Computed values

- β-cristobalite SiO2 (I-42d): PBEsol (remark: without LO-TO splitting) highest Γ-point phonon frequency 1110 cm-1 [expt.: SiO2 (rutile (stishovite), P42/mnm): highest zone-centre phonon 967 cm⁻¹ (Raman scattering)]
- MgCN2 (R-3m), +2.4% biaxial strain in the (0001) plane, other dimensions held: BLYP conduction-band effective mass 0.91 m₀